Simulation summary

According to r2SCAN meta-GGA, Dy4IrAl (F-43m) has a volume of 25.3 Å³ per atom. According to r2SCAN meta-GGA, spinel LiRh2O4 has a volume of 10.9 Å³ per atom. At the r2SCAN+rVV10 level, Cs2NaVTe4 (Fddd) shows a volume of 42.2 Å³ per atom. According to HSE06 hybrid DFT, Sr2Be2O3Te (R32) has a volume of 18.8 Å³ per atom. According to HSEsol, Cd11Zn4AlPTe15 (Cm) has a volume of 31.4 Å³ per atom. At the r2SCAN meta-GGA level, Ni8Ti7TaO24 (R3) shows a volume of 10.1 Å³ per atom. At the r2SCAN+rVV10 level, KBa4Sr3Bi3Te3 (P21/m) shows a volume of 42.3 Å³ per atom. At the r2SCAN+rVV10 level, BiSbTe3 (P3m1) shows a volume of 34.5 Å³ per atom. At the HSE06+D3 level, Si2H2S3 (Pnma) shows a volume of 18.8 Å³ per atom. According to r2SCAN+rVV10, KSiIO6 (P312) has a volume of 13.7 Å³ per atom. At the r2SCAN+rVV10 level, NaCuCdSiSe4 (I-4) shows a volume of 24.3 Å³ per atom. At the r2SCAN+rVV10 level, Cs2Be17NiHf18Te18 (C2) shows a volume of 24.8 Å³ per atom. According to r2SCAN meta-GGA, Ba2HfZrPd4 (P4/mmm) has a volume of 23.1 Å³ per atom. At the r2SCAN meta-GGA level, Na4Pt6Ga7 (Im-3m) shows a volume of 17.4 Å³ per atom. At the r2SCAN meta-GGA level, Mg3Ga4Al2Te12 (C2) shows a volume of 32.8 Å³ per atom. At the HSE06+D3 level, IrRe7Te8Se8Cl32 (P1) shows a volume of 26.6 Å³ per atom. At the r2SCAN meta-GGA level, Ga14TcSiN16 (Cm) shows a volume of 11.4 Å³ per atom. According to r2SCAN meta-GGA, In8W7Se15S7 (P3) has a volume of 26.4 Å³ per atom. At the r2SCAN+U level, BaMn3(P2O7)2 (P21/c) shows a volume of 12.7 Å³ per atom. Experiment gives it a volume of 12.66 Å³/atom (293 K, diffraction). At the r2SCAN meta-GGA level, Fe3Al2Si3O12 (Ia-3d) shows a volume of 9.5 Å³ per atom. As measured, it has a volume of 9.51 Å³/atom (diffraction). At the HSE06+D3 level, CuGaGe2P4 (I-42m) shows a volume of 18.8 Å³ per atom. According to r2SCAN+U, Mg3NiO4 (Pm-3m) has a volume of 9.3 Å³ per atom. According to r2SCAN meta-GGA, Ta4Co3Au2 (I4/mmm) has a volume of 15.3 Å³ per atom. According to HSE06 hybrid DFT, WTeO6 (R-3) has a volume of 12.4 Å³ per atom. According to r2SCAN+rVV10, Cd5In6Al4S20 (I-4) has a volume of 24.0 Å³ per atom. According to r2SCAN meta-GGA, NbV2C2 (R-3m) has a volume of 11.1 Å³ per atom. At the r2SCAN meta-GGA level, osmium digermanide (OsGe2) (C2/m) shows a volume of 15.7 Å³ per atom. According to r2SCAN meta-GGA, Zr(TeO3)2 (P21/c) has a volume of 15.4 Å³ per atom. At the r2SCAN+D4 level, Sc2ZrC2Bi2 (R-3m) shows a volume of 19.9 Å³ per atom. According to HSE06 hybrid DFT, NiMnO3 (Ibca) has a volume of 9.6 Å³ per atom. According to r2SCAN meta-GGA, Sr2CoTaO6 (P-62c) has a volume of 12.2 Å³ per atom. According to r2SCAN+rVV10, Ti2MoTe2S4 (P63/mmc) has a volume of 21.3 Å³ per atom.